First-principles data

We ran r²SCAN+rVV10 on chromium at the tellurium position (3-fold site) in rhombohedral arsenic telluride (on 1 of 21 sublattice sites) (remark: doubtful: the moment doesn't fit the electron count, so bands are partly filled on this k-mesh) and found that its calculated largest energy gap near the Fermi level is 0.202 eV and its calculated ε(lowest unoccupied) − ε(highest occupied) is 0.000 eV. Measurements on undoped As2Te3 (monoclinic, C2/m) find a band gap of 1.0 eV (0 K). When a neutral magnesium antisite on the hafnium site in Mg2HfO4 (I41/amd) (cell size N_atoms = 28) is calculated with r²SCAN+SOC, the calculated largest energy gap near the Fermi level is 4.472 eV and the calculated ε(lowest unoccupied) − ε(highest occupied) is 0.220 eV. When lead at the phosphorus position (site 2 of 2) in orthorhombic cadmium diphosphide (on 1 of 16 sublattice sites) is calculated with HLE17, the calculated largest energy gap near the Fermi level is 1.009 eV and the calculated ε(lowest unoccupied) − ε(highest occupied) is 0.000 eV. When undoped CdP2 (phase not stated) is measured, the band gap is 2.02 eV. When layered lithium chromium oxide is calculated with HSE06 (remark: not the ground state), the calculated largest energy gap near the Fermi level is 4.153 eV, the calculated ε(lowest unoccupied) − ε(highest occupied) is 4.153 eV and the largest local spin magnetic moment μ_spin is 2.875 Bohr magnetons. In experiments on it, the ordered moment is 2.68 μB (for Cr, give or take 0.13). We ran SCAN0 on silver aluminate (AgAlO2) (P63/mmc) and found that its calculated largest energy gap near the Fermi level is 3.998 eV and its calculated ε(lowest unoccupied) − ε(highest occupied) is 3.998 eV. In experiments on AgAlO2 (β, cristobalite type), the band gap is 2.83 eV. When Sc8Al8SO23 (P1) is calculated with HSE06, the calculated largest energy gap near the Fermi level is 5.716 eV and the calculated ε(lowest unoccupied) − ε(highest occupied) is 5.716 eV. When platinum at the hafnium position (site 2 of 3) in Hf3ZrS7Se (Pm) (on 1 of 6 sublattice sites) is calculated with r²SCANh, the calculated largest energy gap near the Fermi level is 1.385 eV and the calculated ε(lowest unoccupied) − ε(highest occupied) is 1.385 eV. We ran PBE0 on Cl substituting for O (1-fold site) in SrCaS2O8 (P-3m1) (1 in 24) (remark: doubtful) and found that its calculated largest energy gap near the Fermi level is 3.154 eV. When gallium at the tungsten position in sanmartinite (zinc tungstate) (doped with 25% gallium) is calculated with LDA, the calculated largest energy gap near the Fermi level is 2.531 eV and the calculated ε(lowest unoccupied) − ε(highest occupied) is 0.000 eV. When platinum at the sulfur position in beta-sulfur trioxide (doped with 12.5% platinum) is calculated with mTASK (remark: doubtful), the calculated largest energy gap near the Fermi level is 2.854 eV. We ran HSE06 on a neutral O vacancy (site 2 of 3) in CdZn2O3 (Cc) (36-atom cell) and found that its calculated largest energy gap near the Fermi level is 1.910 eV and its calculated ε(lowest unoccupied) − ε(highest occupied) is 1.910 eV. We ran PBE0 on Br substituting for Se (site 2 of 3) in Na2GeSe3 (P21/c) (1 in 24) and found that its calculated largest energy gap near the Fermi level is 1.829 eV, its calculated ε(lowest unoccupied) − ε(highest occupied) is 1.829 eV, its cell spin magnetic moment is 1 Bohr magnetons and its largest local spin magnetic moment μ_spin is 0.227 Bohr magnetons. As measured, undoped Na2GeSe3 (P21/c) has a band gap of 2.6 eV (absorption edge in optical transmission). When lead at the selenium position (site 2 of 2) in selenium dioxide (SeO2) (Pmc21) (doped with 12.5% lead) is calculated with GW (G₀W₀@r²SCAN), the calculated largest energy gap near the Fermi level is 1.730 eV and the calculated ε(lowest unoccupied) − ε(highest occupied) is 1.730 eV. We ran HSE06 on Si substituting for Al (site 2 of 4) in Ga2Al4AsSb5 (P3m1) (1 in 16) (remark: doubtful) and found that its calculated largest energy gap near the Fermi level is 0.559 eV. When the neutral scandium vacancy in scandium tantalate (ScTaO4) (P2/m) (cell size N_atoms = 24) is calculated with RS-DDH, the calculated largest energy gap near the Fermi level is 3.190 eV, the calculated ε(lowest unoccupied) − ε(highest occupied) is 0.000 eV, the cell spin magnetic moment is 3 Bohr magnetons and the largest local spin magnetic moment μ_spin is 0.419 Bohr magnetons. When the neutral germanium vacancy in half-Heusler NbIrGe (F-43m) (cell size N_atoms = 48) is calculated with DD-r²SCANH, the calculated largest energy gap near the Fermi level is 0.209 eV, the cell spin magnetic moment is 2 Bohr magnetons and the largest local spin magnetic moment μ_spin is 0.109 Bohr magnetons. We ran HSE06 on LiCa2AgCl6 (R3) and found that its calculated largest energy gap near the Fermi level is 5.360 eV and its calculated ε(lowest unoccupied) − ε(highest occupied) is 5.360 eV. When Bi2Sb4Se4Te5 (P1) is calculated with HSE06+D3(BJ), the calculated largest energy gap near the Fermi level is 0.230 eV and the calculated ε(lowest unoccupied) − ε(highest occupied) is 0.230 eV. We ran HISS on ScZn3AlO6 (R3m) and found that its calculated largest energy gap near the Fermi level is 4.841 eV and its calculated ε(lowest unoccupied) − ε(highest occupied) is 4.841 eV. When Cl substituting for O (2-fold site) in Ba3CaGe2O8 (P-3m1) (1 in 16) is calculated with HSE06, the calculated largest energy gap near the Fermi level is 2.645 eV, the calculated ε(lowest unoccupied) − ε(highest occupied) is 1.757 eV, the cell spin magnetic moment is 1 Bohr magnetons and the largest local spin magnetic moment μ_spin is 0.307 Bohr magnetons. When ZrSnS3Se (P3m1) is calculated with r2SCAN, the calculated largest energy gap near the Fermi level is 0.814 eV and the calculated ε(lowest unoccupied) − ε(highest occupied) is 0.814 eV. We ran optB88-vdW on a neutral gallium antisite on the selenium site (site 2 of 3) in Ga2SeS (Cm) (cell size N_atoms = 36) and found that its calculated largest energy gap near the Fermi level is 0.690 eV and its calculated ε(lowest unoccupied) − ε(highest occupied) is 0.000 eV. When CsIF6 (R-3) is calculated with r2SCAN, the calculated largest energy gap near the Fermi level is 4.415 eV and the calculated ε(lowest unoccupied) − ε(highest occupied) is 4.415 eV. We ran HSE06 on a neutral In-on-Ga antisite (5-fold site) in Sc3In3Ga2N8 (Cm) (48-atom cell) and found that its calculated largest energy gap near the Fermi level is 2.303 eV and its calculated ε(lowest unoccupied) − ε(highest occupied) is 2.303 eV. We ran HSE06 on lead at the bismuth position in Bi2InS4Cl (C2/m) (on 1 of 6 sublattice sites) and found that its calculated largest energy gap near the Fermi level is 1.939 eV, its calculated ε(lowest unoccupied) − ε(highest occupied) is 0.275 eV, its cell spin magnetic moment is 0.999 Bohr magnetons and its largest local spin magnetic moment μ_spin is 0.152 Bohr magnetons. When Al substituting for In (site 2 of 2) in In4Ga2P3Sb3 (P1) (1 in 8) is calculated with HSE06, the calculated largest energy gap near the Fermi level is 0.975 eV and the calculated ε(lowest unoccupied) − ε(highest occupied) is 0.975 eV. When hafnium germanate (HfGeO4) (C2/c) is calculated with HSE06, the calculated largest energy gap near the Fermi level is 6.260 eV and the calculated ε(lowest unoccupied) − ε(highest occupied) is 6.260 eV. When the neutral aluminum vacancy in AlTiTaO6 (P42nm) (cell size N_atoms = 36) is calculated with HSE06, the calculated largest energy gap near the Fermi level is 2.884 eV, the calculated ε(lowest unoccupied) − ε(highest occupied) is 0.256 eV, the cell spin magnetic moment is 3 Bohr magnetons and the largest local spin magnetic moment μ_spin is 0.517 Bohr magnetons. When oxygen at the fluorine position in yttrium fluoroselenide (YSeF) (P4/nmm) (on 1 of 16 sublattice sites) is calculated with HSE06, the calculated largest energy gap near the Fermi level is 1.895 eV and the calculated ε(lowest unoccupied) − ε(highest occupied) is 0.000 eV. When Cu2GaAlO4 (Pmma) is calculated with HSE06, the calculated largest energy gap near the Fermi level is 2.996 eV and the calculated ε(lowest unoccupied) − ε(highest occupied) is 2.996 eV. When CuAl0.5Ga0.5O2 (alloy, R-3m) is measured, the band gap is 2.84 eV (optical absorption). We ran HSE06 on zinc metagermanate (ZnGeO3) (Pnma) and found that its calculated largest energy gap near the Fermi level is 4.002 eV and its calculated ε(lowest unoccupied) − ε(highest occupied) is 4.002 eV. When Sr substituting for Y in orthorhombic LaYO3 (Pnma) (1 in 8) is calculated with DD-PBE0 (remark: doubtful: the k-mesh, or the interpolation on it, may be too coarse), the calculated largest energy gap near the Fermi level is 6.032 eV and the calculated ε(lowest unoccupied) − ε(highest occupied) is 0.000 eV.